First-principles data

wurtzite copper(I) chloride (#186), +1% isotropic strain within the (0001) plane by B3LYP -> calculated bandgap 2.02 eV [measured: unstrained CuCl (phase not stated): band gap 3.4 eV (4.2 K, direct)]
rhombohedral BaTiO3 (R3m), -2% uniaxial strain along [0001] by MACE-MPA-0 (machine-learned potential) -> atomic volume 13.3 Å3/atom [measured: unstrained BaTiO3 (R3m): volume 12.84 Å³/atom (diffraction)]
Pb3C2Ge (P3m1) by PET-OMat-S (machine-learned potential) (remark: doubtful: it includes the strain energy of another functional's geometry) -> formation energy from the elements 1.16 eV/atom
AlFe3H (#221) by MACE-MPA-0 (machine-learned potential) -> atomic volume 9.8 Å3/atom
rocksalt magnesium sulfide (#225), -1% uniaxial strain parallel to [001] by SevenNet-l3i5 (machine-learned potential) -> atomic volume 17.8 Å3/atom [measured: unstrained MgS (Fm-3m): volume 17.61 Å³/atom (diffraction)]
AlIn2ScO6 (#146), +2% uniaxial strain parallel to [0001] by RPBE (remark: doubtful) -> directional harmonic mean hole mass ⟨1/mh*⟩⁻¹ 2.137 m_0
willemite-II silicon nitride (#220), +1.6% uniaxial strain parallel to [001] by PBE -> ρ_calc 3.395 g/cc, nearest-neighbor distance averaged over all atoms 1.757 angstrom, smallest first-neighbour distance of silicon 1.756 angstrom, longest Si–neighbour distance in the first coordination sphere 1.760 angstrom, strain averaged over the two transverse directions -0.547 % [measured: unstrained Si3N4 (phase not stated): density 3.18 g/cm³ (ceramic, >99% pure)]
ZrHfSi4N8 (#6) by PBE -> calculated smallest valence-to-conduction band gap at the same k-point 2.299 eV
Ni4PdCoFe2 (#47) by PBEsol -> atomic volume 11.2 Å3/atom
AgMo7 (Im-3m) by EAM (force field) -> longitudinal acoustic velocity (polycrystalline average) 5.962 km s⁻¹, transverse sound velocity vt of the polycrystalline aggregate 3.266 km s⁻¹, Debye temperature from elastic wave velocities 430.8 K
In2Pd (#160) by PBEsol -> density of states N(E) averaged over approximately EF ± 0.2 eV 0.420 states/eV per atom, average electron speed at the Fermi level 7.674 10⁵ m/s
gallium (#64), +2% uniaxial strain parallel to [010] by r²SCAN -> atomic volume 19.6 Å3/atom [measured: unstrained Ga (Cmce): volume 19.59 Å³/atom (diffraction)]
SnPd6GeSi (#174) by MACE-MPA-0 (machine-learned potential) -> Hill-averaged shear modulus GH 38.09 GPa, Hill-averaged Young's modulus 104.6 GPa, elastic stiffness coefficient c11 190.3 GPa, elastic stiffness coefficient c12 115.7 GPa, elastic stiffness coefficient c13 122.4 GPa, elastic stiffness coefficient c33 145.4 GPa
GeBi2Te4, sheet by r²SCAN (remark: doubtful) -> ionisation energy 4.70 eV
FeCo2NiB2 (Cm) by PBE -> unit cell dimension a 7.029 angstrom, b-axis lattice constant 4.212 angstrom, length of lattice vector c 5.015 angstrom, ρ_calc 7.959 g/cc, nearest-neighbor distance averaged over all atoms 2.119 angstrom, β angle of the conventional unit cell 134.4 deg
Cs4Ni3ZnF12 (R-3m) by PBE+U -> net magnetic moment μ 0.30 μ_B/atom
AgLiB2Si2 (#164), under 1.5 GPa by PBE -> atomic volume 13.3 Å3/atom
Ti2NiCoO6 (#146), +3.6% uniaxial strain parallel to [0001] by PET-OMat-S (machine-learned potential) (remark: not the ground state) -> strain energy 8.205 meV per atom, σ (uniaxial, tension positive) 7.117 GPa
V6Mo6Fe (R-3m) by PBE -> net magnetic moment μ 0.00 μ_B/atom
rocksalt zinc selenide by rev-vdW-DF2 -> density of states N(E) averaged over approximately EF ± 0.2 eV 0.377 states/eV per atom, average electron speed at the Fermi level 4.839 10⁵ m/s
cubic perovskite MoBaO3 (#221) by r²SCAN -> density of states N(E) averaged over approximately EF ± 0.2 eV 0.381 states/eV per atom, Hill-averaged shear modulus GH 100.7 GPa, Hill-averaged Young's modulus 257.6 GPa, elastic stiffness coefficient c11 344.2 GPa, elastic stiffness coefficient c12 119.2 GPa, elastic stiffness coefficient c44 93.48 GPa [measured: shear modulus 94 GPa (cubic perovskite)]
AlBNSb (#187) by PET-MAD-S 1.6+D3(BJ) (machine-learned potential) -> formation energy from the elements 0.32 eV/atom
Nb3Ta3C4 (#156) by PBEsol -> atomic volume 13.0 Å3/atom
Al2Sc2YN5 (#160), +1.5% isotropic strain within the (10-10) plane by AM05 -> calculated smallest valence-to-conduction band gap at the same k-point 0.990 eV
Ni2CoMn (#47) by r²SCAN (remark: doubtful: it includes the strain energy of another functional's geometry) -> formation energy from the elements 0.00 eV/atom
CuAgAs2S2 (#31) by LDA -> density of states N(E) averaged over approximately EF ± 0.4 eV 0.087 states/eV per atom
Pb2SbNbO6 (#38), -1% isotropic strain within the (010) plane by PBE -> unit cell dimension a 7.919 angstrom, b-axis lattice constant 6.263 angstrom, length of lattice vector c 7.674 angstrom, ρ_calc 6.326 g/cc, nearest-neighbor distance averaged over all atoms 2.006 angstrom, smallest first-neighbour distance of oxygen 1.830 angstrom
Zn3Mg2Se5 (#160) by AM05 -> Debye temperature from elastic wave velocities 248.5 K
PbAs2O6 (#162) by PBEsol -> atomic volume 12.8 Å3/atom
ZrFeTlF7 (#63) by PBE+U -> unit cell dimension a 6.663 angstrom, b-axis lattice constant 11.20 angstrom, length of lattice vector c 8.329 angstrom
WV3O8 (#65), with the lattice vectors of Nb3WO8 by PBEsol -> density of states N(E) averaged over approximately EF ± 0.4 eV 0.552 states/eV per atom, spin polarization P close to the Fermi level 68.50 %, maximum local spin moment 1.192 μ_B
CoW (#187), with the lattice vectors of WRu by SCAN -> net magnetic moment μ 0.64 μ_B/atom